Simulation summary

* Ba2MgAu (R3m), (11-20) surface, 9.5 Å film: r2SCAN+SOC electron work function 2.7 eV
* Ru2Al3 (101) surface (I4/mmm, no. 139), 9.0-Å-thick slab: PBEsol electron work function 4.0 eV
* Ni6Ge2Si (P-62m): HSE06 density of states within about 0.2 eV of the Fermi energy 0.235 states/eV per atom
* Ta5WRu4 (P4/mmm): PBEsol+DMFT highest long-lived on-site d-electron moment in the paramagnetic (PM) phase 0.201 μB, largest instantaneous d-electron local moment 1.511 μB, quasiparticle mass renormalisation 1.117
* RuCuAl (F-43m, no. 216): PBEsol a-axis lattice constant 5.608 Å
* Ta2Se (P4/nmm, no. 129): r2SCAN+rVV10 a-axis lattice constant 3.368 Å, c 9.985 Å; vs measured: a = 3.375, c = 9.832 Å (diffraction)
* ZrWMo2S8 (P-6m2, no. 187), neutral sulfur-site vacancy (V_S) (site 2 of 4), calculated in a cell of 36 atoms: GFN1-xTB (tight binding) (remark: doubtful: it relaxed to a cell whose proportions differ from the given one's by over 8%) density of states within about 0.4 eV of the Fermi energy 0.268 states/eV per atom
* RbNa2Au3Bi2 (R-3m): vdW-DF3-opt2 computed energy of the lowest unoccupied state relative to the highest occupied state 0.000 eV